First-principles data

## cubic NbCo2 (Fd-3m, No. 227), (111) biaxial strain, ε = -1%
DFT-PBEsol results
cell volume per atom: 12.0 Å^3/atom
experiment: unstrained NbCo2 (Fd-3m): volume 12.95 Å³/atom (diffraction)

## tetragonal BaPd2PAs (P4/mmm, No. 123)
DFT-PBE results
remark: doubtful
electronic density of states near the Fermi level (within about 0.2 eV): 0.409 states/eV per atom

## CaTiO2S (P3m1)
MACE-MPA-0 (machine-learned potential) results
lowest q = 0 optical phonon frequency ν_opt (minus sign if imaginary): 141.3 cm^-1

## trigonal ordered Al0.5Ga0.5N (P3m1, No. 156)
SevenNet-l3i5 (machine-learned potential) results
isotropic shear modulus μ (Hill approximation): 103.3 GPa
aggregate Young's modulus Y (VRH): 260.5 GPa
elastic modulus C11: 333.0 GPa
elastic modulus C12: 128.0 GPa
elastic modulus C13: 90.14 GPa
elastic modulus C33: 351.1 GPa